Ag3Au (space group #221) (same cell size and shape as Ag3In) was studied in optB88-vdW (remark: doubtful), where its avg. Fermi velocity vF equals 10.10 10⁵ m/s.
InAlAsSb (space group R3m) (-1% uniaxial strain along [0001]) was studied in PBE (remark: without LO-TO splitting), where its highest phonon wavenumber at q = 0 (without LO–TO splitting) equals 333 cm^-1.
GaRu2Al (space group Fm-3m) was studied in r²SCAN, where its formation enthalpy equals -0.52 eV/atom.
Ba2BiNbO6 (space group #25) was studied in SevenNet-l3i5 (machine-learned potential) (remark: without LO-TO splitting), where its highest phonon wavenumber at q = 0 (without LO–TO splitting) equals 728 cm^-1.
NbO6RuSr2 (space group #87) (-1.5% biaxial strain in (001), no Poisson relaxation) was studied in rSCAN, where its net magnetic moment μ equals 0.10 μ_B/atom.
Within PBE+D3(BJ), NbPt3S6Se2 (space group #10) is found to have an average volume per atom of 18.8 A^3/atom.
GeSi3O8 (space group Immm) (+2.25% shear strain between [010] and [100]) was studied in rigid-ion Morse (force field), where its lowest optical-branch frequency at the BZ center (negative for an imaginary mode) equals 181.4 cm^-1.
Ag2CuHgAs2S6 (space group P1) was studied in LDA, where its formation enthalpy equals -0.22 eV/atom.
Zn3S2Se (space group Cm) (-1.6% uniaxial strain along [100]) was studied in PBEsol, where its hole effective mass mh* harmonically averaged over directions equals 0.360 m_0, its energy difference ΔE with respect to the unstrained lattice equals 1.530 meV/atom and its tension-positive uniaxial stress equals -1.435 GPa.
Within SevenNet-l3i5 (machine-learned potential), O5SnTe (space group #38) is found to have an average volume per atom of 14.6 A^3/atom.
Within PBEsol, Ag2NbO6Ta (space group #146) (+4.5% biaxial strain in (0001), no Poisson relaxation) is found to have a calculated band-gap energy of 1.97 eV.
Within PBE, zinc blende indium(III) arsenide (-0.75% strain applied along the [111] axis) is found to have an energy difference ΔE with respect to the unstrained lattice of 0.374 meV/atom and a tension-positive uniaxial stress of -0.558 GPa.
Within non-SCC DFTB (tight binding), beta-silicon nitride (initial symmetry P63/m) is found to have an average volume per atom of 10.5 A^3/atom. As measured, it has a volume of 10.40 Å³/atom (295 K, diffraction).
MgS (space group P63mc) (-2.25% biaxial strain in the (11-20) plane) was studied in HSE06, where its calculated band-gap energy equals 4.54 eV.
Within r²SCAN, N6NbTa5 (space group #189) is found to have an a of 5.211 Å, a c lattice constant of 5.823 Å, a ρ of 13.12 g/cc and a nearest-neighbor distance averaged over all atoms of 2.087 Å.
Within LDA, AlBiO3 (space group #160) is found to have a formation enthalpy of -2.51 eV/atom.